Simulation summary

pyrite-type rhodium diselenide
functional: PBE+D3(BJ)
average volume per atom: 18 Å³ per atom
measured: volume 17.84 Å³/atom (diffraction)

orthorhombic CaSbCl in Fmmm, on the lattice of CaSbBr
functional: PBE
average nearest-neighbor distance ⟨dNN⟩: 2.922 Å
average Cl-site bond length (4 nearest neighbors): 2.926 Å